DFT results

Ce15B8N25 in R-3c; HSEsol; lattice parameter a: 14.095 angstrom; c: 20.811 angstrom; vs experiment: a = 14.5, c = 21.155 Å (diffraction)